ordered In$_{0.5}$Ga$_{0.5}$N [P$\bar{4}$m2], +1% biaxial strain in the (110) plane / HSE06@PBE / computed minimum vertical band gap 1.235 eV [experiment: In0.5Ga0.5N (alloy, wurtzite, P63mc): band gap = 1.75 eV (film, 295 K, optical absorption)]
Zr$_{2}$HfN$_{3}$ [I4/mmm] / MACE-MPA-0 (machine-learned potential) / arithmetic mean of the Voigt and Reuss shear moduli 127.6 GPa / Young's modulus (Voigt–Reuss–Hill average) 328.7 GPa / elastic constant C$_{11}$ 422.9 GPa / elastic constant C$_{12}$ 213.7 GPa / elastic constant C$_{13}$ 143.7 GPa / elastic constant C$_{33}$ 478.2 GPa